DFT results

Formula & Symmetry & Case & Method & Remark & Result & expt. \\
\hline
Ga2Co2Y & I4/mmm & - & PET-OMat-S (machine-learned potential) & - & heat of formation -0.4 eV/atom & - \\
AlB2-type CrB2 & P6/mmm & - & TM & - & magnetic moment per atom 0.5 μ_B/atom & - \\
ordered Hg0.25Zn0.75S0.25Te0.75 & R3m & - & LDA & - & computed Eg 0.0 eV & - \\
W3Zr5 & P4/mmm & - & SevenNet-l3i5 (machine-learned potential) & doubtful: it relaxed to a cell whose proportions differ from the given one's by over 8% & single-crystal elastic constant C44 40.83 GPa; Poisson's ratio νH in the Hill approximation 0.411; polycrystalline longitudinal sound velocity 3.801 km s⁻¹; transverse sound velocity vt of the polycrystalline aggregate 1.479 km s⁻¹; ΘD (elastic) 182.9 K & - \\
RhCuCo4Ti2 & P4/mmm & at 10 GPa & PBEsol & - & cell volume per atom 11 A^3/atom & - \\
Al3Co2W & P4/mmm & - & mBEEF & - & near-Fermi-level density of states (DOS, window half-width ≈ 0.2 eV) 0.512 states/eV per atom & - \\
MnPdN2 & I-42d & - & SCAN+rVV10 & - & near-Fermi-level density of states (DOS, window half-width ≈ 0.2 eV) 0.771 states/eV per atom & - \\
CdPb3S3Se & Pmmm & - & HSE06 & - & computed lowest direct band-gap energy E_dir 0.690 eV & - \\
CoAu4Zr5 & P4/mmm & - & PBEsol & - & near-EF spin polarization 1.97 % & - \\
NiPtCo4Fe4 & Amm2 & - & mBEEF & - & computed Eg 0.0 eV & - \\
Cu4Cd2Ge2SeSTe6 & Cm & +1.5% biaxial strain in the (001) plane & PET-MAD-S 1.6+D3(BJ) (machine-learned potential) & - & cell volume per atom 27 A^3/atom & - \\
K2Cd2STeSe & Cm & +0.75% biaxial strain in the (001) plane & PBEsol & doubtful & direction-averaged hole mass mh (harmonic mean) 0.480 mₑ & - \\
CdTi2 & P63/mmc & - & HSE03 & - & single-crystal elastic constant C13 39.03 GPa; single-crystal elastic constant C33 225.3 GPa; single-crystal elastic constant C44 35.79 GPa; maximum local spin moment 1.356 μB; Poisson's ratio νH in the Hill approximation 0.302; polycrystalline longitudinal sound velocity 5.129 km s⁻¹ & - \\
FeMn2Cr & Fm-3m & - & PBEsol+SOC & doubtful & magnetic moment per atom 1.0 μ_B/atom & - \\
Sc2CrPt9 & P4/mmm & - & vdW-DF2 & - & magnetic moment per atom 0.2 μ_B/atom & - \\
SrNa4As2 & R-3m & - & mBEEF & - & heat of formation -0.7 eV/atom & - \\
Bi2Si3O9 & P63/m & - & SevenNet-l3i5 (machine-learned potential) & - & cell volume per atom 14 A^3/atom & - \\
Al3PAs2 & P-3m1 & - & PBEsol & - & cell volume per atom 17 A^3/atom & - \\
In5RuHf & P4/mmm & - & PET-OMat-S (machine-learned potential) & - & G_VRH 28.94 GPa; VRH Young's modulus 77.71 GPa; single-crystal elastic constant C11 128.7 GPa; single-crystal elastic constant C12 45.30 GPa; single-crystal elastic constant C13 72.39 GPa; single-crystal elastic constant C33 103.7 GPa & - \\
Pd5Co & P-6m2 & +1.6% (0001) biaxial strain & LDA & doubtful & MAE per atom (> 0 for easy axis) 0.056 meV/atom; Ku 0.629 MJ/m³ & - \\
ordered In0.2Al0.8As0.8Sb0.2 & I-4m2 & +1.6% (001) biaxial strain & r2SCAN & - & cell volume per atom 26 A^3/atom & - \\
IrCoTa & Pmm2 & - & r2SCAN & - & heat of formation -0.4 eV/atom & - \\
V5MnFe4 & P4/mmm & - & rVV10 & - & cell volume per atom 12 A^3/atom & - \\
La2Fe2Al2C & C2/m & - & MACE-MPA-0 (machine-learned potential) & doubtful: it relaxed to a cell whose proportions differ from the given one's by over 8% & heat of formation -0.3 eV/atom & - \\
CrAu4 & C2/m & - & r2SCAN & - & near-Fermi-level density of states (DOS, window half-width ≈ 0.4 eV) 0.355 states/eV per atom; maximum local spin moment 3.512 μB & CrAu4 (Au4X structure, I4/m): ordered moment = 3.2 μB (for Cr, literature magnetic measurement) \\
C2H6Hg & P21/c & - & HSE06+D3(BJ) & - & computed lowest direct band-gap energy E_dir 5.387 eV & - \\
Cu2SrCaMg2Si2N6 & C2 & - & PBEsol & - & direction-averaged hole mass mh (harmonic mean) 7.301 mₑ & - \\
SnHgAg2S2Se2 & Amm2 & - & PBEsol & doubtful & extinction coefficient at 589 nm 0.971 & - \\
ordered Ba0.5Sr0.25Ca0.25Te & P2/m & - & HSE06 & - & heat of formation -2.0 eV/atom & - \\
Pb8S3O2SeTe2 & Pmm2 & - & PBEsol & - & heat of formation -0.5 eV/atom & - \\
B6P3BiSb2 & P3m1 & - & MACE-MPA-0 (machine-learned potential) & - & single-crystal elastic constant C44 57.28 GPa; Poisson's ratio νH in the Hill approximation 0.320; polycrystalline longitudinal sound velocity 6.309 km s⁻¹; transverse sound velocity vt of the polycrystalline aggregate 3.245 km s⁻¹; ΘD (elastic) 435.0 K & - \\
CaNi2O3 & Immm & - & r2SCAN & - & magnetic moment per atom 0.7 μ_B/atom & - \\